DFT results

r2SCAN-L gives CuGeBi (P3m1) a volume of 22.5 A^3/atom.
MACE-MPA-0 (machine-learned potential) gives Al1 O6 Ru1 Sr2 (Fm-3m) (+1.5% biaxial (001) strain at constant perpendicular cell length) (remark: not the ground state) a ΔE vs. the undeformed cell of 5.667 meV atom⁻¹ and a mean in-plane stress σ_∥ (positive = tensile) of 4.931 GPa.
Experimentally, Ga (Cmcm) has a volume of 18.68 Å³/atom (257 K, diffraction). PET-OMAD-S (machine-learned potential) predicts that Ga (Cmcm) has a volume of 17.9 A^3/atom.
TPSS predicts that Si2 Ta3 Ti1 (Fmm2) has a DOS within ~0.2 eV of E_F of 0.608 states/eV per atom.
r2SCAN gives MgRh5 (R32) (-2.4% biaxial strain in the (0001) plane) a cell length a of 4.613 Å, a c of 13.30 Å, a theoretical density of 10.95 g/cm^3, an average nearest-neighbour interatomic distance of 2.656 Å, a shortest center-to-vertex distance in the Mg coordination polyhedron of 2.664 Å and a longest Mg–neighbour distance in the first coordination sphere of 2.699 Å.
r2SCAN gives ZnIn2S2Se2 (P1) an ε_∞ (isotropic average) of 6.127 and a zero-frequency electronic refractive index (directional average) of 2.475.
HSE06 predicts that Ba1 O8 S1 Se1 Sr1 (P3m1) ((10-10) plane strained biaxially by +0.5%) has a calculated lowest direct band-gap energy E_dir of 6.189 eV.
LDA+SOC predicts that ZnTe (F-43m) (+1.5% uniaxial strain along [111]) has a ΔE vs. the undeformed cell of 1.615 meV atom⁻¹ and a tension-positive uniaxial stress of 1.282 GPa.